First-principles data

monoclinic HgZn₃Se₂Te₂ (Pm, #6) by GGA-PBEsol (remark: without LO-TO splitting) → highest optical phonon frequency at Γ 213 cm-1
orthorhombic BaNiO₂ (Cmcm, #63), shear strain of +1.2% between the [001] and [010] directions by PET-OMat-S (machine-learned potential) (remark: without LO-TO splitting) → highest optical phonon frequency at Γ 540 cm-1
trigonal TiSi₂C₃ (P3m1, #156), at 10 GPa by r²SCAN (remark: without LO-TO splitting) → highest optical phonon frequency at Γ 882 cm-1
3R-MoS2 (R3m), +1% uniaxial strain along [1-100] by DFT-LDA (remark: without LO-TO splitting) → highest optical phonon frequency at Γ 469 cm-1; vs measured: unstrained MoS2 (P63/mmc): highest zone-centre phonon = 470 cm⁻¹ (300 K, infrared reflectivity)
Al2TaC3 (P-3m1), -1% biaxial strain in the (10-10) plane by HSE (remark: without LO-TO splitting) → highest optical phonon frequency at Γ 715 cm-1
Ti5VNiPd (Pmm2), +3% biaxial strain in the (100) plane by GGA-PBEsol (remark: without LO-TO splitting) → highest optical phonon frequency at Γ 317 cm-1
tetragonal LaCoNiP₂ (I-4m2, #119), +2% biaxial strain parallel to (001), zero out-of-plane strain by PET-OMat-S (machine-learned potential) (remark: without LO-TO splitting) → highest optical phonon frequency at Γ 309 cm-1
rhombohedral SrPbSSe (R3m, #160) by r²SCAN (remark: without LO-TO splitting) → highest optical phonon frequency at Γ 205 cm-1
orthorhombic In₄BP₄Bi (Imm2, #44) by PET-OMat-S (machine-learned potential) (remark: without LO-TO splitting) → highest optical phonon frequency at Γ 491 cm-1
trigonal CsMgBiBr₆ (P312, #149) by HSE (remark: without LO-TO splitting) → highest optical phonon frequency at Γ 232 cm-1
tetragonal MgLi₂SnTe₄ (I-4, #82), at 3 GPa by r²SCAN (remark: without LO-TO splitting) → highest optical phonon frequency at Γ 380 cm-1
PtIn2 (Fm-3m), +1.5% uniaxial strain along [110] by WC (remark: without LO-TO splitting) → highest optical phonon frequency at Γ 139 cm-1
hexagonal Cd₂MnSe₃ (P6₃mc, #186) by GGA-PBEsol (remark: not the ground state; without LO-TO splitting) → highest optical phonon frequency at Γ 232 cm-1
cubic AuCu₄In (F-43m, #216) by GGA-PBEsol (remark: without LO-TO splitting) → highest optical phonon frequency at Γ 322 cm-1
pyrite-type PtP₂ by PET-OMAD-S (machine-learned potential) (remark: without LO-TO splitting) → highest optical phonon frequency at Γ 488 cm-1
Li2RaGeSe4 (I-42m) by r2SCAN+D3(BJ)-ATM (remark: without LO-TO splitting) → highest optical phonon frequency at Γ 298 cm-1
orthorhombic Cu₅Ga (Cmmm, #65) by HSEsol (remark: without LO-TO splitting) → highest optical phonon frequency at Γ 234 cm-1
Li2O (Fm-3m), +0.8% biaxial strain in the (110) plane by GGA-PBEsol (remark: without LO-TO splitting) → highest optical phonon frequency at Γ 532 cm-1; vs measured: unstrained Li2O (antifluorite, Fm-3m): highest zone-centre phonon = 520 cm⁻¹ (powder, Raman spectroscopy)
tetragonal Au₂ZnSiTe₄ (I-4, #82), at the lattice parameters of Ag₂ZnSiTe₄ by GGA-PBEsol (remark: without LO-TO splitting) → highest optical phonon frequency at Γ 314 cm-1
tetragonal In₃BP₄ (P-4m2, #115) by GGA-PBEsol (remark: without LO-TO splitting) → highest optical phonon frequency at Γ 586 cm-1
tetragonal GaAl₄N₂P₃ (I-4m2, #119), biaxial ε_∥ = -2.4%, (001) plane by GGA-PBEsol (remark: without LO-TO splitting) → highest optical phonon frequency at Γ 597 cm-1
tetragonal Sc₂RuNi (P4/mmm, #123), at 10 GPa by SevenNet-0 (machine-learned potential) (remark: without LO-TO splitting) → highest optical phonon frequency at Γ 268 cm-1
cubic CsAlH₄ (F-43m, #216) by PET-OMAD-S (machine-learned potential) (remark: without LO-TO splitting) → highest optical phonon frequency at Γ 1726 cm-1
tetragonal Ba₂P (I4₁/amd, #141) by GAM (remark: without LO-TO splitting) → highest optical phonon frequency at Γ 197 cm-1
trigonal Ir₂Cd₃ (P-3m1, #164) by BEEF-vdW (remark: without LO-TO splitting) → highest optical phonon frequency at Γ 199 cm-1
tetragonal AlNbO₄ (I-4m2, #119) by PET-OMat-S+D3(BJ) (machine-learned potential) (remark: without LO-TO splitting) → highest optical phonon frequency at Γ 701 cm-1
orthorhombic SnPb₂SiO₈ (Cmmm, #65) by GGA-PBEsol (remark: without LO-TO splitting) → highest optical phonon frequency at Γ 714 cm-1
tetragonal TiNb₂Mn₃ (P4/mmm, #123), -1% uniaxial deformation along [100] by SevenNet-l3i5 (machine-learned potential) (remark: without LO-TO splitting) → highest optical phonon frequency at Γ 295 cm-1
cubic Ir₂SnPb₃ (Pn-3m, #224) by PET-OMAD-S+D3(BJ) (machine-learned potential) (remark: without LO-TO splitting) → highest optical phonon frequency at Γ 151 cm-1
tetragonal Co₅Al₄Pb (P4/mmm, #123) by GGA-PBEsol (remark: without LO-TO splitting) → highest optical phonon frequency at Γ 411 cm-1
tetragonal NaBaAgGeSe₄ (I-4, #82), at the lattice parameters of NaBaAgSnSe₄ by SevenNet-0 (machine-learned potential) (remark: without LO-TO splitting) → highest optical phonon frequency at Γ 228 cm-1
BeCdZn2Se4 (R3m) by MACE-MPA-0 (machine-learned potential) (remark: without LO-TO splitting) → highest optical phonon frequency at Γ 518 cm-1